r²SCAN's bands fitted to HSE06's (with spin-orbit coupling) gives IrTe6Cl3 (R-3c) a HSE06+SOC band gap of the bands used of 1.28 eV. HSE06 gives Sr3As4 (Fdd2) a computed smallest direct gap of 1.40 eV. r²SCAN+rVV10 gives YPt4Ag (F-43m) a net magnetization of 0.00 Bohr magnetons per atom. As measured, BaZrO3 (Pm-3m) has a band gap of 5.1 eV (powder, UV-vis diffuse reflectance). G0W0 with spin-orbit coupling predicts that cubic BaZrO3 (Pm-3m) has a computed VBM–CBM gap of 5.14 eV. r²SCAN predicts that a (001)-oriented surface of Y4IrTe (Pnma) has a work function of 3.14 eV. PBEsol predicts that ScCoRu (Imma) has a modulus of rigidity of 65 GPa and a modulus of elasticity of 176 GPa. r²SCAN gives a (001)-oriented surface of CuGe12Si16P3 (P1) a surface energy per unit area of 1.06 J/m2. r²SCAN+U predicts that Gd3YV4O16 (C222) has a calculated density of 5.17 g/cm³ and a formation energy ΔE_cp relative to the most competing phases of 1 meV per atom. r²SCAN gives Sc5O7 (C2/m) a line resistivity at 8 nm linewidth and 300 K (square cross-section, r2SCAN with any spin-orbit coupling correction) of 42.7 μΩ·cm, a Drude relaxation time at 300 K (r2SCAN, with any spin-orbit correction) of 14.2 fs, a r2SCAN Ziman electron-phonon resistivity at 77 K, SOC-corrected where applicable of 2.86 μΩ·cm, a plasma frequency (r2SCAN, with any SOC correction) of 2.48 eV, a temperature coefficient of resistivity (TCR) due to electron-phonon scattering at 300 K of 0.480 % per K and a resistivity anisotropy ρ_max/ρ_min (r2SCAN, with any spin-orbit correction) of 6.27. r²SCAN with the coupling to phonons predicts that LuPdSn (P-62m) has an electronic specific heat coefficient γ calculated with r2SCAN of 3.33 mJ/(mol K²). Boltzmann equation in r²SCAN+rVV10 predicts that ordered Ge0.5Si0.5S2 (I-4) has a coherence fraction κ_C/(κ_P + κ_C) at 300 K from r2SCAN BTE calculations of 1.00 %, an anisotropy factor κ_lat(max)/κ_lat(min) at T = 300 K from the BTE with the r2SCAN meta-GGA of 1.46, a lowest principal lattice thermal conductivity at 300 K from the phonon Boltzmann equation with r2SCAN force constants of 7.79 W/(m·K), an average frequency-normalised phonon linewidth at 300 K (Boltzmann transport, r2SCAN) of 0.70 % and an orientation-averaged phonon thermal conductivity at 300 K from r²SCAN Boltzmann transport calculations of 9.00 W/(m·K). r²SCAN+U with the gap of HSE06, with independent particles predicts that CuMg2O3 (Immm) has a film extinction coefficient at 248 nm of 0.55 and a n (film, λ = 248 nm) of 1.32. r²SCAN gives a (001)-oriented surface of Ti4CN (P21/c) a surface energy per unit area of 2.79 J/m2. r²SCAN with independent particles and HSE06's gap, at 589 nm gives scheelite ZrGeO4 a refractive-index anisotropy Δn at 589 nm (when below the direct energy gap) of 0.051 and a n at 589 nm (for ħω < direct E_g) of 2.06. r²SCAN+rVV10 gives a (101)-oriented surface of LiYbSb (Pnma) a surface energy per unit area of 0.96 J/m2. r²SCAN gives ScTaC (R-3m) (remark: the magnetic order is undecided) a net magnetization of 0.10 Bohr magnetons per atom. r²SCAN predicts that HfTa2C3 (Immm) has a mean atomic volume of 11.5 Å³ per atom. r²SCAN+rVV10 gives the (110) surface of In11S16 (P-4m2) a surface energy per unit area of 0.37 J/m2. r²SCAN predicts that the (103) surface of defect chalcopyrite CdIn2Te4 (I-4) has a surface energy per unit area of 0.39 J/m2. PBEsol predicts that the (311) surface of Sc8C2N3 (C2/m) has a surface energy per unit area of 1.54 J/m2. Measurements on Mn3O4 (I41/amd) find a size of the birefringence of 0.31 (hausmannite, at 589 nm) and a refractive index of 2.46 (tetragonal, 293 K). HSE06, on the structure from r²SCAN, of the electrons alone, at long wavelengths predicts that Mn3O4 (I41/amd) has a birefringence Δn of 0.290 and a RI of 2.176. Boltzmann equation in r²SCAN gives ordered InAs0.25P0.75 (Amm2) a coherence fraction κ_C/(κ_P + κ_C) at 300 K from r2SCAN BTE calculations of 0.21 %, an anisotropy factor κ_lat(max)/κ_lat(min) at T = 300 K from the BTE with the r2SCAN meta-GGA of 1.12, a lowest principal lattice thermal conductivity at 300 K from the phonon Boltzmann equation with r2SCAN force constants of 33.77 W/(m·K), an average frequency-normalised phonon linewidth at 300 K (Boltzmann transport, r2SCAN) of 0.61 % and a lattice thermal conductivity (κ_xx + κ_yy + κ_zz)/3 at 300 K in r2SCAN of 35.8 W/(m·K). In experiments on Rb2PbO3 (Pnma), the density is 5.84 g/cm³ (single crystal, X-ray density, X-ray diffraction). r²SCANh predicts that Rb2PbO3 (Cmc21) has a computed smallest direct gap of 2.69 eV, a computed E_gap with SO coupling of 2.67 eV, a calculated density of 5.83 g/cm³ and a formation energy ΔE_cp relative to the most competing phases of -43 meV per atom. ensemble Monte Carlo (on r²SCAN's valleys corrected by HSE06) predicts that AgZn2AlS4 (I-42m) has a percentage fall in electron velocity from its maximum on doubling the field of 35 %, a peak electron drift velocity of 1.78 10⁷ cm/s, an average electron velocity over the first 50 nm at 100 kV/cm of 1.90 10⁷ cm/s and a v_drift (electrons, F = 100 kV/cm) of 1.67 10⁷ cm/s. r²SCAN+rVV10 gives PbSb2O6-type CaSb2O6 (P-31m) a lattice contribution to the thermal conductivity along a at 300 K (Boltzmann transport, r2SCAN functional) of 17.35 W/(m·K), a b-axis κ_l at T = 300 K obtained by solving the BTE with the r²SCAN functional of 17.35 W/(m·K), a c-axis lattice thermal conductivity at 300 K from the Boltzmann transport equation with r2SCAN of 6.67 W/(m·K), a mean free path above which phonons carry half of the heat at 300 K (Boltzmann transport, r²SCAN) of 46.2 nm, an isotope-pure κ_ph at T = 300 K, averaged over directions (BTE, r2SCAN) of 13.95 W/(m·K) and a four-phonon contribution to the total scattering rate of heat-carrying phonons at 300 K (BTE, r2SCAN) of 3.8 %. phonons at Γ and the response to a field (r²SCAN+rVV10) predicts that KTiPSe5 (C2/m) has a static dielectric constant ε_s (AMSET input) of 12.5 and an effective polar phonon frequency in energy units of 18 meV. r²SCAN, intrinsic part, bands filled at 300 K predicts that La4CoIn (F-43m) (remark: without its moments) has a spin Hall conductivity (r2SCAN) of 29 ħ/e S/cm and an unconventional spin Hall conductivity (r²SCAN, spin polarisation along the spin flow) of 0 ħ/e S/cm. r²SCAN+rVV10 gives ordered Mg0.5Cd0.25Zn0.25S (I-42m) a calculated density of 3.31 g/cm³, a formation energy ΔE_cp relative to the most competing phases of 36 meV per atom and a crystal binding energy relative to isolated atoms of 3.62 eV/atom. r²SCAN+rVV10 predicts that Cu2BeGeTe4 (I-4) has a lattice contribution to the thermal conductivity along a at 300 K (Boltzmann transport, r2SCAN functional) of 12.92 W/(m·K), a b-axis κ_l at T = 300 K obtained by solving the BTE with the r²SCAN functional of 12.92 W/(m·K), a c-axis lattice thermal conductivity at 300 K from the Boltzmann transport equation with r2SCAN of 11.86 W/(m·K), a mean free path above which phonons carry half of the heat at 300 K (Boltzmann transport, r²SCAN) of 169.0 nm, an isotope-pure κ_ph at T = 300 K, averaged over directions (BTE, r2SCAN) of 12.96 W/(m·K) and a four-phonon contribution to the total scattering rate of heat-carrying phonons at 300 K (BTE, r2SCAN) of 13.7 %. Meep, on r²SCAN+rVV10 with the gap of HSE06 predicts that Tl2MnCl4 (P21/m) has a wire grid polarizer contrast ratio at 365 nm of 0.0 dB and a pass-axis transmittance of the wire grid at 365 nm of 96 %. r²SCAN gives Ni7Cu2 (P-31m) a calculated density of 9.28 g/cm³, a formation energy ΔE_cp relative to the most competing phases of 39 meV per atom, a crystal binding energy relative to isolated atoms of 4.45 eV/atom and a DOS at the Fermi level of 1.10 per eV per atom. r²SCAN gives ordered Ba0.5Ca0.5TiO3 (Amm2) a net magnetization of 0.00 Bohr magnetons per atom.